Computed values

We ran vdW-DF2 on tetragonal Mo5Si3 (I4/mcm) and found that its density of states within about 0.4 eV of the Fermi level is 0.670 states/eV per atom.

We ran HSE06 on BeSe2 (Pnnm) (pressure: 4 GPa) and found that its longest distance from Se to its first shell of neighbours is 2.418 Å and its change in volume is -4.605 %.

When YIrGe2 (Cmcm) (lattice fixed to that of YCoGe2) is calculated with PBEsol, the density of states within about 0.2 eV of the Fermi level is 0.417 states/eV per atom.

We ran PET-OMat-S (machine-learned potential) on Sn4Ge5Si5 (R3m) (+1% (0001) biaxial strain) and found that its volume is 26.4 Å³ per atom.

We ran PBEsol on Cd2HgS2Se (Imm2) and found that its volume is 26.1 Å³ per atom.

When Ru2VO6 (P42/mnm) is calculated with HSE06, the volume is 10.0 Å³ per atom.

When ZrTaSe4 (P-3m1) is calculated with LDA, the density of states within about 0.2 eV of the Fermi level is 0.454 states/eV per atom.

When TiSe2 (P63mc) ((0001) plane strained biaxially by -3%, remaining dimensions unchanged) is calculated with HSE06+D3(BJ), the calculated band gap is 0.00 eV. Measurements on unstrained TiSe2 (P-3m1) find a band gap of 0.07 eV.